We ran r2SCAN on ilmenite NaSbO₃ (R-3) (under biaxial strain of +1% in the (0001) plane, other dimensions fixed) and found that its electron band mass is 0.40 m_e. When Cs2TaNbO6 (P4/mmm) is calculated with r2SCAN, the electron band mass is 0.45 m_e. When ordered Al₀.₇₅In₀.₂₅P (P-43m) ((001) biaxial strain, ε = -0.5%) is calculated with PBEsol, the electron band mass is 0.46 m_e. We ran PBE on Ta₂SnTiO₈ (I-42m) (remark: doubtful) and found that its electron band mass is 1.09 m_e. We ran PBEsol on BaSrSnZrO₆ (Pmmm) (remark: doubtful) and found that its electron band mass is 0.40 m_e. When Na₄SiCS₆ (C2) is calculated with PBE, the electron band mass is 1.06 m_e. We ran PBEsol on GeSi₂O₆ (C222) (+0.5% strain applied along the [010] axis) and found that its electron band mass is 0.54 m_e. When cubic SrTiO3 (Pm-3m) (at 2 GPa) is calculated with LDA, the electron band mass is 0.53 m_e. Measurements on SrTiO3 (Pm-3m) find an electron mass of 1.5 mₑ (a cyclotron mass, at a low temperature, by quantum oscillations, on electron-doped single crystals).